Simulation summary

Crystal & Space group & System & Theory & Remark & Mean atomic volume [Å³ per atom] & observed \\
\hline
Zr$_2$Zn$_3$Ga & Pmm2 & - & HSE12s & - & 17.4 & - \\
LaBi$_2$O$_4$Br & P4/mmm & under uniaxial strain of -1.6% in the [100] direction & WC & - & 18.3 & - \\
Sr$_2$ScO$_3$Cl & P4/nmm & under uniaxial strain of -3% in the [110] direction & PBEsol & - & 16.2 & - \\
MoAu & Cmme & - & PBEsol & - & 16.2 & - \\
L12 ScIr3 & Pm-3m & - & SCAN+rVV10 & - & 14.5 & - \\
ZrAgIn & F$\bar{4}$3m & - & MACE-MPA-0 (machine-learned potential) & - & 23.3 & - \\
Mo$_3$Cr$_5$ & P4/mmm & - & r2SCAN & - & 13.0 & - \\
ordered WSe$_{0.75}$S$_{0.75}$Te$_{0.5}$ & P1 & - & rVV10 & doubtful: it relaxed to a cell whose proportions differ from the given one's by over 8% & 21.6 & - \\
ordered NiGa$_{0.5}$Al$_{0.5}$ & P4/mmm & - & WC & - & 11.9 & - \\
C$_3$Si$_5$ & I$\bar{4}$2m & - & PBEsol & - & 12.4 & - \\
ordered Sc$_{0.25}$Ga$_{0.25}$Al$_{0.5}$N & Pmm2 & +3% biaxial strain parallel to (001) & vdW-DF2 & - & 12.6 & - \\
KRbRuSe$_2$Cl$_4$ & I$\bar{4}$m2 & - & MACE-MPA-0 (machine-learned potential) & doubtful: it relaxed to a cell whose proportions differ from the given one's by over 8% & 30.2 & - \\
BaCdO$_2$ & P3$_1$21 & - & PET-OMat-S (machine-learned potential) & - & 20.6 & BaCdO2 (Pnma): volume 16.86 Å³/atom (diffraction) \\
InB$_3$P$_2$Sb$_2$ & C2 & - & SOGGA11 & - & 17.7 & - \\
Ta$_2$TiWSi$_4$ & Pmm2 & - & OFR2 & - & 15.2 & - \\
ordered Sn$_{0.5}$Ge$_{0.5}$S$_{0.25}$Se$_{0.5}$Te$_{0.25}$ & Pmm2 & - & r2SCAN & - & 26.4 & - \\